Calculated properties

The (101) surface of MoIr5Al4 [P4/mmm] (8.6 Å film) was studied in HSE06 (remark: doubtful: it includes the strain energy of another functional's geometry), where its surface formation energy equals 3.06 J m-2. Within HSE06, Vac<sub>Se</sub><sup>0</sup> in Zn<sub>6</sub>S<sub>3</sub>Se<sub>2</sub>Te [C222] (24-atom supercell) is found to have a mean radial shift ⟨Δr⟩ of the defect's first neighbours (negative if inward) of -0.076 Å and a largest displacement of a host atom of 0.946 Å. A thin film exposing the (010) face of Ni<sub>2</sub>SnSb (slab thickness of about 10 Å, surface indexed in the ordered cell) was studied in LDA, where its electronic density of states near the Fermi level (within about 0.2 eV) equals 0.594 states/eV per atom. In2Si2O7 [C2/m] was studied in HSE06, where its calculated maximum gap around the Fermi energy equals 4.739 eV and its calculated energy separation between the highest filled and lowest empty states equals 4.739 eV. Within PBEsol, Au substituting for Pd in Cs2PdH2 [Pnnm] (1 in 6) is found to have a unit cell dimension a of 6.885 Å, a unit cell dimension b of 8.469 Å, a unit cell dimension c of 5.404 Å, an average bond length at the dopant site (2 nearest neighbors) of 1.644 Å and a relative change in volume per atom of 2.135 %. Within HSE06, a (010)-oriented surface of MgCdSSe [Pm] (18.7 Å thin film) is found to have a calculated smallest direct gap of 2.897 eV. Experiment gives YFe2Ge2 (I4/mmm) a = 3.966, c = 10.43 Å (polycrystal, powder X-ray diffraction). YFe<sub>2</sub>Ge<sub>2</sub> [I4/mmm] was studied in PBEsol, where its unit cell dimension a equals 3.945 Å, its unit cell dimension c equals 9.941 Å, its ρ<sub>calc</sub> equals 7.424 g/cc, its avg. NN distance r<sub>NN</sub> equals 2.461 Å and its closest atom–atom distance equals 2.308 Å. HfCoSi<sub>3</sub> [Cmmm] was studied in r²SCAN+rVV10, where its formation energy from the elements equals -0.57 eV atom⁻¹. SnSiS3 [R3c] was studied in rev-vdW-DF2, where its formation energy from the elements equals -0.49 eV atom⁻¹. Pb<sub>4</sub>SnSSe<sub>4</sub> [I4/m] was studied in PET-OMat-S (machine-learned potential), where its B<sub>0</sub> equals 46 GPa. A (100)-oriented surface of Zr<sub>4</sub>Ag<sub>3</sub> [I4/mmm] (5.0 Å thin film) was studied in EAM (force field), where its surface formation energy equals 1.48 J m-2. Within PBEsol, Sc<sub>Pu</sub> in PuRuB<sub>4</sub> [Cmmm] (substitution level 1/4) (remark: not the ground state) is found to have an energy of substitution of -0.23 eV. A (110)-oriented surface of PdCrO<sub>4</sub> [I4<sub>1</sub>md] (4.5 Å thin film) was studied in HSE06 (remark: doubtful: this k-mesh is coarse for a metal), where its electron affinity equals 5.77 eV. Within HSE06, a (100)-oriented surface of PdNiAu<sub>6</sub> [I4/mmm] (6.0 Å thin film) (remark: doubtful: it includes the strain energy of another functional's geometry) is found to have a surface formation energy of 0.81 J m-2. Within PBEsol, FeCo<sub>6</sub>Pd [P3m1] (remark: without LO-TO splitting) is found to have a highest phonon wavenumber at q = 0 (without LO–TO splitting) of 300 cm^-1. A (100)-oriented surface of NaCd<sub>2</sub>InS<sub>4</sub> [I-42m] (12.1 Å thin film) was studied in PBEsol, where its ionization potential (IP) equals 5.79 eV. Within WC, a neutral Li interstitial in RbGeSbBr6 [P312] (27-atom cell, from the pure elements) (remark: doubtful: it includes the strain energy of another functional's geometry) is found to have a ΔE<sub>f</sub> of -0.64 eV. Within LDA, B<sub>i</sub><sup>0</sup> in Ca<sub>4</sub>Cu [P-1] (30-atom supercell, Cu-rich conditions) (remark: doubtful: it includes the strain energy of another functional's geometry) is found to have a ΔE<sub>f</sub> of 0.77 eV. ScBiO<sub>3</sub> [P2<sub>1</sub>/c] was studied in HSE06, where its calculated electronic band gap equals 3.96 eV. Within MACE-MPA-0 (machine-learned potential), SrAg<sub>3</sub>Ga [I4mm] (remark: doubtful: it relaxed to a cell whose proportions differ from the given one's by over 8%; without LO-TO splitting) is found to have a highest phonon wavenumber at q = 0 (without LO–TO splitting) of 157 cm^-1. Within BLYP, a neutral Mn-on-Zn antisite in TaMn4Zn [F-43m] (24-atom cell) (remark: doubtful) is found to have an electronic density of states near the Fermi level (within about 0.4 eV) of 1.185 states/eV per atom, a spin polarization near the Fermi level of 5.43 %, a total magnetic moment per cell of 4.519 Bohr magnetons and a highest spin magnetic moment among all atomic sites of 2.645 Bohr magnetons. La2RhAu3Zn4 [P-4m2] was studied in r2SCAN, where its electronic density of states near the Fermi level (within about 0.4 eV) equals 0.577 states/eV per atom. Within r2SCAN, a (110)-oriented surface of elpasolite K<sub>2</sub>NaCrF<sub>6</sub> (11.7 Å thin film) is found to have a magnetization M of 0.30 μB/atom. A (100)-oriented surface of Ca<sub>4</sub>Pd<sub>2</sub>N [I4/mmm] (9.3 Å thin film) was studied in HSE03, where its calculated electronic band gap equals 0.00 eV.